{"compound": "Sn2LaRbO6", "space_group": "P4/mmm", "method": "SevenNet-l3i5 (machine-learned potential)", "remark": "without LO-TO splitting", "highest zone-center phonon [cm-1]": 655}
{"compound": "cubic InN", "system": "uniaxial strain ∥ [111]: +2%, transverse dimensions constant", "method": "GFN1-xTB (tight binding)", "remark": "without LO-TO splitting", "highest zone-center phonon [cm-1]": 416, "experimental value": "InN (F-43m): highest zone-centre phonon = 457 cm⁻¹ (film, Raman scattering)"}
{"compound": "InOBr", "space_group": "Pmmn", "system": "+4.5% uniaxial strain parallel to [010]", "method": "vdW-DF-cx", "remark": "without LO-TO splitting", "highest zone-center phonon [cm-1]": 532}
{"compound": "hexagonal diamond Si", "space_group": "P63/mmc", "system": "-1.5% biaxial strain in the (0001) plane", "method": "revPBE", "remark": "without LO-TO splitting", "highest zone-center phonon [cm-1]": 509, "experimental value": "unstrained Si (4-layer polytype, P63/mmc): highest zone-centre phonon = 516 cm⁻¹ (powder, Raman at room temperature)"}
{"compound": "WS2", "space_group": "P6_3/mmc", "method": "DFT-LDA", "remark": "without LO-TO splitting", "highest zone-center phonon [cm-1]": 443, "experimental value": "highest zone-centre phonon = 438.3 cm⁻¹ (powder, 300 K, infrared reflectance)"}
{"compound": "cubic ZrN", "method": "r²SCAN", "remark": "without LO-TO splitting", "highest zone-center phonon [cm-1]": 489}
{"compound": "MoTiN2", "space_group": "P6_3/mmc", "system": "at p = 4 GPa", "method": "GGA-PBEsol", "remark": "without LO-TO splitting", "highest zone-center phonon [cm-1]": 638}
{"compound": "SnSiN2O", "space_group": "Cc", "method": "MACE-MPA-0 (machine-learned potential)", "remark": "without LO-TO splitting", "highest zone-center phonon [cm-1]": 903}
{"compound": "RhMn3N", "space_group": "Pm-3m", "system": "at p = 6 GPa", "method": "GGA-PBE", "remark": "without LO-TO splitting", "highest zone-center phonon [cm-1]": 587}
{"compound": "ZnAgN", "space_group": "P6_3/mmc", "method": "GGA-PBEsol", "remark": "without LO-TO splitting", "highest zone-center phonon [cm-1]": 433}
{"compound": "ordered W0.5Mo0.5Se2", "space_group": "P-6m2", "method": "vdW-DF-C09", "remark": "without LO-TO splitting", "highest zone-center phonon [cm-1]": 346}
{"compound": "SnSi2Ge3", "space_group": "I-4m2", "system": "+3% (001) biaxial strain", "method": "r²SCAN", "remark": "without LO-TO splitting", "highest zone-center phonon [cm-1]": 375}